HSE06 run on Cd5S2SeTe2 (space group Cm) finished: mean atomic volume = 29.9 Å³/atom
Stillinger-Weber (force field) run on Cd₂Zn₄STe₂Se₃ (space group No. 8), -2% (001) biaxial strain finished: mean atomic volume = 25.1 Å³/atom
r²SCAN run on ordered TiSi₀.₅Ge₀.₅ (space group No. 47) finished: mean atomic volume = 15.3 Å³/atom
r2SCAN+D3(BJ) run on V₂MoTe₆ (space group No. 12) finished: mean atomic volume = 25.0 Å³/atom
PET-OMat-S (machine-learned potential) run on Zr₅Al₂B₃ (space group No. 166) finished: mean atomic volume = 17.9 Å³/atom
r²SCAN run on Ba2SnBi2 (space group Cmc21) finished: mean atomic volume = 40.6 Å³/atom
vdW-DF-cx run on YOBr (space group P4/nmm) (remark: doubtful: it relaxed to a cell whose proportions differ from the given one's by over 8%) finished: mean atomic volume = 19.4 Å³/atom
EAM (force field) run on Co2Pd2Pt3 (space group Imm2) finished: mean atomic volume = 13.8 Å³/atom
r²SCAN run on B2 ScAg (space group No. 221) finished: mean atomic volume = 20.0 Å³/atom [experimental value: volume 19.86 Å³/atom (diffraction)]
PBEsol run on Sn2Ge5S7 (space group R-3m) finished: mean atomic volume = 20.3 Å³/atom
vdW-DF-C09 run on MoRh₂Pt (space group No. 25) finished: mean atomic volume = 14.3 Å³/atom
PBEsol run on IrNi₅CuAg (space group No. 71) finished: mean atomic volume = 11.8 Å³/atom
PBEsol run on ordered Cd₀.₇₅Hg₀.₂₅Te (space group No. 38) finished: mean atomic volume = 34.3 Å³/atom
r²SCAN run on Pb3Mg2Se2Te3 (space group R3m) finished: mean atomic volume = 29.2 Å³/atom
PET-OMat-S (machine-learned potential) run on TiTa₂NiSi₄ (space group No. 25) finished: mean atomic volume = 14.8 Å³/atom
r²SCAN run on Rb₃CoH₆ (space group No. 225), under 3 GPa pressure finished: mean atomic volume = 14.0 Å³/atom
PET-OMAD-S (machine-learned potential) run on ScGe₂ (space group No. 63), -1.6% (001) biaxial strain finished: mean atomic volume = 17.4 Å³/atom
HSE06 run on YGaSnSi (space group No. 123), +1% (110) biaxial strain finished: mean atomic volume = 21.4 Å³/atom
r²SCAN run on PdSi₃ (space group No. 59) finished: mean atomic volume = 14.8 Å³/atom
MACE-MPA-0 (machine-learned potential) run on Na2O (space group P42/mnm) finished: mean atomic volume = 17.1 Å³/atom [experimental value: Na2O (Fm-3m): volume 14.25 Å³/atom (diffraction)]
SevenNet-l3i5 (machine-learned potential) run on ZrWCrC (space group No. 187) finished: mean atomic volume = 14.1 Å³/atom
MACE-MPA-0 (machine-learned potential) run on Lu₃PdNi₂ (space group No. 123) finished: mean atomic volume = 18.9 Å³/atom
PET-OMAD-S (machine-learned potential) run on Mg₂Sc₂Pd₃Pt₉ (space group No. 8), Cm configuration, 42% heteroatomic pairs finished: mean atomic volume = 15.1 Å³/atom
vdW-DF-cx run on TaS₂ (space group No. 166), under 4 GPa pressure finished: mean atomic volume = 17.9 Å³/atom [experimental value: TaS2 (Fmm2) at ambient pressure: volume 35.06 Å³/atom (diffraction)]
SevenNet-0 (machine-learned potential) run on Si3GeC6 (space group Cm), -1.2% uniaxial strain along [100] finished: mean atomic volume = 9.6 Å³/atom
PBEsol run on PdCu₂Te₆ (space group No. 162), +1% (0001) biaxial strain finished: mean atomic volume = 23.3 Å³/atom
PBEsol run on AlSiO₃ (space group No. 162), uniaxial [11̄00] strain of +1% finished: mean atomic volume = 10.9 Å³/atom
PET-MAD-S 1.6 (machine-learned potential) run on AgIn₅ (space group No. 140) finished: mean atomic volume = 24.7 Å³/atom
SevenNet-0 (machine-learned potential) run on CoMn₂NbO₆ (space group No. 1) finished: mean atomic volume = 11.6 Å³/atom
MS-B86bl run on Cr₃Fe₃Ge₂ (space group No. 155) (remark: doubtful) finished: mean atomic volume = 11.8 Å³/atom
PBEsol run on Ga7P5Sb2 (space group R3m) finished: mean atomic volume = 22.4 Å³/atom
r²SCAN run on ZrNbV₂Ge₂ (space group No. 99) finished: mean atomic volume = 16.1 Å³/atom